Al2InGaS6 (P-6m2)
functional: r²SCAN
V/N: 20.5 A^3/atom

triclinic Mn4Al11
functional: GGA-PBE
computed E_gap: 0.00 eV

SiGe5N8 (Pm), +1.6% biaxial strain in the (001) plane
functional: r²SCAN
V/N: 12.2 A^3/atom

ZrMn6Al3As3 (P-6m2), +4.5% biaxial strain in the (0001) plane, other dimensions held
functional: GGA-PBEsol
N(E) within ~0.4 eV of EF: 0.583 states/eV per atom
degree of spin polarisation around EF: -6.70 %
maximum local spin moment: 2.163 μ_B
E_strained − E_unstrained: 59.01 meV atom⁻¹
mean in-plane normal stress in the tension-positive convention: 13.79 GPa

In2TeS (Fmmm), strained +2.4% in shear between [100] and [010]
functional: LDA
computed E_gap: 0.00 eV

NbMoN2 (niobium molybdenum nitride) (P3m1), at 8 GPa
functional: GGA-PBE
N(E) within ~0.2 eV of EF: 0.622 states/eV per atom

KNa3Ga6 intermetallic (I4mm), +3% (001) biaxial strain
functional: PET-MAD-S 1.6 (machine-learned potential)
V/N: 25.2 A^3/atom

MoFeCu2 intermetallic (Pmmm)
functional: GGA-PBEsol
volumetric mass density: 9.449 g/cc
avg. NN distance rNN: 2.417 Å
lattice constant a: 2.506 Å
b lattice parameter: 3.996 Å
length of lattice vector c: 4.894 Å
average distance from the Cu site to its 12 nearest neighbors: 2.597 Å

w-BN (P63mc)
functional: optB88-vdW
computed E_gap: 5.46 eV
observed: BN (hexagonal, P63/mmc): band gap = 6.5 eV (approximate)

Pb2HfTiO6 (I4/m), +1.6% biaxial strain in the (001) plane
functional: LDA
computed E_gap: 2.12 eV

CdZnS2 (cadmium zinc sulfide) (P-4m2)
functional: r²SCAN
lowest zone-center optical phonon frequency (negative if imaginary): 70.12 cm-1
mean clamped-ion dielectric constant: 5.501
isotropically averaged refractive index n(λ → ∞): 2.345

Sn3SiGe5C9 (P31m), -2% biaxial strain in the (0001) plane
functional: SevenNet-0 (machine-learned potential)
E_strained − E_unstrained: 12.16 meV atom⁻¹
mean in-plane normal stress in the tension-positive convention: -7.365 GPa

GeBi2Te4 (R-3m)
functional: HSE
computed lowest direct bandgap: 0.927 eV
observed: band gap = 0.23 eV

H-phase Ti2AlN
functional: GGA-PBE
V/N: 13.2 A^3/atom

Ni3Pd intermetallic (P-6m2)
functional: GGA-PBE
total magnetic moment per atom: 0.59 μB/atom
observed: Ni0.75Pd0.25 (alloy, Fm-3m): saturation moment per atom = 0.59 μB

LaGaO3 (Imma), +1.5% uniaxial strain along [001], other dimensions held
functional: PBE+D3
remark: doubtful
hole conductivity effective mass (directional harmonic mean): 1.525 m_0